Calculations on Hg substituting for Au in CaYAuSeTe2 in Cmcm (1 in 6) with DFT-HSE06 yield a theoretical maximum gap around the Fermi energy of 0.975 eV and a theoretical highest occupied to lowest unoccupied eigenvalue gap of 0.000 eV. Calculations on Mg2Cd2STe3 in C2 with DFT-HSE06 yield a theoretical maximum gap around the Fermi energy of 2.279 eV and a theoretical highest occupied to lowest unoccupied eigenvalue gap of 2.279 eV. Calculations on a neutral selenium vacancy (next to 3 Cd and 1 Zn) in Cd$_{3}$Zn$_{2}$Se$_{4}$Te in Imm2 (30-atom supercell) with DFT-HSE06 yield a theoretical maximum gap around the Fermi energy of 1.719 eV and a theoretical highest occupied to lowest unoccupied eigenvalue gap of 1.719 eV. Calculations on a neutral interstitial lithium atom in Ca$_{6}$PtO$_{8}$ in Fm-3m (30-atom supercell) with HSE03 (remark: doubtful) yield a theoretical maximum gap around the Fermi energy of 1.651 eV. Calculations on tin incorporated on the zirconium sublattice in ZrGeO$_{4}$ in C2/c (1 in every 4 substituted) with DD-r2SCANH yield a theoretical maximum gap around the Fermi energy of 5.430 eV and a theoretical highest occupied to lowest unoccupied eigenvalue gap of 5.430 eV. Calculations on a neutral germanium vacancy (site 2 of 4) in Ti$_{4}$Pt$_{3}$NiGe$_{4}$ in R3m (36-atom supercell) with DFT-PBEsol (remark: doubtful: the moment doesn't fit the electron count, so bands are partly filled on this k-mesh) yield a theoretical maximum gap around the Fermi energy of 0.248 eV and a theoretical highest occupied to lowest unoccupied eigenvalue gap of 0.000 eV. Calculations on indium incorporated on the silicon sublattice in thortveitite-type Sc$_{2}$Si$_{2}$O$_{7}$ (1 in every 8 substituted) with DD-PBE0 yield a theoretical maximum gap around the Fermi energy of 5.455 eV, a theoretical highest occupied to lowest unoccupied eigenvalue gap of 1.463 eV, a M$_{tot}$ per cell of 1 μB and a largest on-site spin moment of 0.617 μB. Calculations on Cl substituting for F (next to 1 Mn and 1 Ti) in Ti2MnF9 in P-3m1 (1 in 27) with DFT-HSE06 yield a theoretical maximum gap around the Fermi energy of 1.747 eV, a theoretical highest occupied to lowest unoccupied eigenvalue gap of 0.443 eV, a M$_{tot}$ per cell of 18 μB and a largest on-site spin moment of 4.443 μB. With r2SCANh, we obtain for trirutile MgBi$_{2}$O$_{6}$ a theoretical maximum gap around the Fermi energy of 0.984 eV and a theoretical highest occupied to lowest unoccupied eigenvalue gap of 0.984 eV. Experiment gives it a band gap of 1.8 eV (powder, optical band gap). Calculations on Si substituting for P in Al6PAsSb4 in P1 (1 in 4) with DFT-HSE06 (remark: doubtful: the k-mesh, or the interpolation on it, may be too coarse) yield a theoretical maximum gap around the Fermi energy of 1.441 eV. Calculations on Bi substituting for Te (next to 1 Be and 3 Zn) in Be2HgZnTe4 in P3m1 (1 in 16) with mTASK yield a theoretical maximum gap around the Fermi energy of 1.325 eV and a theoretical highest occupied to lowest unoccupied eigenvalue gap of 0.000 eV. Calculations on a neutral tin vacancy (site 2 of 2) in CaSn$_{3}$Se$_{4}$ in Cmmm (32-atom supercell) with DFT-HSE06 yield a theoretical maximum gap around the Fermi energy of 0.353 eV and a theoretical highest occupied to lowest unoccupied eigenvalue gap of 0.000 eV. Calculations on baddeleyite TiO$_{2}$ with DD-PBE0 yield a theoretical maximum gap around the Fermi energy of 3.559 eV and a theoretical highest occupied to lowest unoccupied eigenvalue gap of 3.559 eV. In experiments on TiO2 (phase not stated), the band gap is 3.0 eV (298 K). Calculations on magnesium incorporated on the lead sublattice in rock salt PbS (6.25% Mg-doped) with sX-LDA yield a theoretical maximum gap around the Fermi energy of 0.484 eV and a theoretical highest occupied to lowest unoccupied eigenvalue gap of 0.484 eV. In the lab, undoped PbS (Fm-3m) shows a band gap of 0.42 eV (300 K). Calculations on a neutral ruthenium antisite on the manganese site in Mn$_{2}$RuC$_{6}$N$_{6}$ in P-31m (30-atom supercell) with GW (G₀W₀@HSE06) yield a theoretical maximum gap around the Fermi energy of 3.774 eV and a theoretical highest occupied to lowest unoccupied eigenvalue gap of 3.774 eV. Calculations on a neutral calcium vacancy in Ca$_{2}$TiO$_{4}$ in Fddd (28-atom supercell) with HLE16 yield a theoretical maximum gap around the Fermi energy of 3.720 eV and a theoretical highest occupied to lowest unoccupied eigenvalue gap of 0.000 eV.